[HSE06 hybrid DFT] SiN (space group Pnnm, orthorhombic): volume = 12.4 Å3/atom
[r2SCAN meta-GGA] ScCo2C (space group P6222, hexagonal), at 10 GPa: volume = 10.8 Å3/atom
[vdW-DF2] CaOsFeP2 (space group I-4m2) (remark: doubtful: it relaxed to a cell whose proportions differ from the given one's by over 8%): volume = 17.6 Å3/atom
[DFT (PBEsol)] FePd3Ni4 (space group Immm, orthorhombic): volume = 12.2 Å3/atom
[MACE-MPA-0 (machine-learned potential)] Bi12ZrO20 sillenite: volume = 17.0 Å3/atom
[HSEsol] NaZnCoH6 (space group P312, trigonal): volume = 9.0 Å3/atom
[MACE-MPA-0 (machine-learned potential)] Mg2Sn2PAs3 (space group P1, triclinic): volume = 27.5 Å3/atom
[AM05] Hf2Co2Cu (space group P4/mbm, tetragonal): volume = 14.6 Å3/atom
[PET-MAD-S 1.6 (machine-learned potential)] YZnSn2 (space group P4/nmm, tetragonal), +3.6% uniaxial strain along [100]: volume = 23.6 Å3/atom
[optPBE-vdW] Si (space group P42/mnm): volume = 23.5 Å3/atom; vs experimental value: Si (Fd-3m): volume = 20.02 Å³/atom (298 K, diffraction)
[BLYP] K2Mg2SbBi (space group P4mm, tetragonal): volume = 34.9 Å3/atom
[EAM (force field)] PtNi3 (space group I4/mmm, tetragonal): volume = 11.5 Å3/atom
[EAM (force field)] Fe6Co2Pt3Ni (space group Amm2, orthorhombic), +2.25% biaxial strain in the (100) plane: volume = 11.9 Å3/atom
[DFT (PBEsol)] Ti3VC3 (space group Cmcm): volume = 10.9 Å3/atom
[rev-vdW-DF2] β-As2Te3 (space group R-3m, rhombohedral), +1.5% biaxial strain in the (0001) plane: volume = 28.5 Å3/atom; vs experimental value: unstrained As2Te3 (C2/m): volume = 28.25 Å³/atom (diffraction)
[DFT (PBEsol)] TaPt8 (space group I4/mmm, tetragonal): volume = 15.2 Å3/atom
[HSE06+D3(BJ)] SiF4 (space group I-43m), at 2 GPa: volume = 13.4 Å3/atom
[TPSSh] AgCd2AlSe4 (space group I-42m): volume = 27.1 Å3/atom
[DFT (PBEsol)] RhPdAs (space group P4/nmm, tetragonal), +1.6% uniaxial strain along [100]: volume = 15.3 Å3/atom
[r²SCAN+D3(BJ)] C16H20S2 (space group P-1), at 4 GPa: volume = 7.6 Å3/atom
[PET-MAD-S 1.6 (machine-learned potential)] RbTaI6 (space group R-3m, rhombohedral) (remark: doubtful: it relaxed to a cell whose proportions differ from the given one's by over 8%): volume = 42.9 Å3/atom
[DFT (PBEsol)] beta-HgS (space group F-43m, cubic), -3.6% uniaxial strain along [111]: volume = 25.2 Å3/atom; vs experimental value: unstrained HgS (F-43m): volume = 25.05 Å³/atom (diffraction)
[revTPSS] γ-Si3N4 (space group Fd-3m), +3% biaxial strain in the (111) plane: volume = 8.8 Å3/atom; vs experimental value: unstrained Si3N4 (P63/m): volume = 10.39 Å³/atom (150 K, diffraction)
[HSE12s] Fe3Co2PdNi6 (space group Pmm2, orthorhombic) (remark: doubtful: the cell isn't fully relaxed): volume = 13.1 Å3/atom
[r²SCAN+D3(BJ)] Sb2Ga2Se3Te3 (space group R3m, rhombohedral): volume = 26.9 Å3/atom
[DFT-LDA] cubic Na3SbSe4 (space group I-43m, cubic), at 3 GPa: volume = 22.3 Å3/atom; vs experimental value: Na3SbSe4 (I-43m) at ambient pressure: volume = 26.38 Å³/atom (diffraction)
[DFT (PBEsol)] PbCd2SSe2 (space group Cm, monoclinic): volume = 29.9 Å3/atom
[HSE06 hybrid DFT] MgHf2Pt4Zn (space group R-3m, rhombohedral), -1.2% uniaxial strain along [0001]: volume = 16.6 Å3/atom
[DFT (PBEsol)] Zr3Pd4In2 (space group P-3m1, trigonal), at 3 GPa: volume = 17.5 Å3/atom
[DFT-LDA] B1 YN: volume = 14.0 Å3/atom; vs experimental value: volume = 14.65 Å³/atom (diffraction)
[DFT (PBEsol)] Y3Sc2In2N7 (space group I4/mmm, tetragonal): volume = 13.0 Å3/atom
[r2SCAN meta-GGA] CoGe (space group P63/mmc), started as P63/mmc: volume = 13.4 Å3/atom